Simulation summary

trigonal zirconium disulphide (P-3m1), -2.25% (0001) biaxial strain, out-of-plane dimension fixed | GW (G0W0 from PBE) | calculated direct gap Eg,dir 2.168 eV
orthorhombic Sr2ZrPbO6 (Pmm2), pressurized to 6 GPa | GGA-PBEsol | calculated direct gap Eg,dir 1.692 eV
cubic Al4SbP3 (P-43m), +2% uniaxial deformation along [001], cell otherwise fixed | GW (G0W0 from PBE) | calculated direct gap Eg,dir 1.158 eV
trigonal barium metaantimonate (P-31m), +2.4% isotropic strain within the (0001) plane | PBE0 | calculated direct gap Eg,dir 4.771 eV
beta-tridymite silicon(IV) oxide (P63/mmc), +1.5% [1-100]/[11-20] shear strain | revPBE+D3(BJ) | calculated direct gap Eg,dir 6.333 eV; vs measured: unstrained SiO2 (P42/mnm): optical gap 8.75 eV (single crystal, 290 K, optical absorption threshold)
2H-carborundum (P63mc), wurtzite input cell | PBE+D3(BJ) | calculated direct gap Eg,dir 3.995 eV; vs measured: SiC (3C, F-43m): smallest direct gap 6.0 eV (298 K)
rhombohedral YSc2Al2N5 (R3m), pressurized to 3 GPa | MS2 | calculated direct gap Eg,dir 1.586 eV
orthorhombic La3Si2N3O4 (Immm), +2.25% isotropic strain within the (001) plane | LDA+SOC | calculated direct gap Eg,dir 1.565 eV
Ba2Hf2N3H3 (P-4m2), on the lattice of Ba2Hf2N3F3 | LDA | calculated direct gap Eg,dir 1.746 eV
tetragonal HgSWO6 (P-421m) | PBE0@PBE | calculated direct gap Eg,dir 3.997 eV
SnPbSe2 (P4/nmm) | PBE0 (remark: doubtful: the step to a band edge, which was taken from another method's bands, may not hold here) | calculated direct gap Eg,dir 0.380 eV
AgCuCl2 (R3m), at 1.5 GPa | GFN1-xTB (tight binding) | calculated direct gap Eg,dir 1.694 eV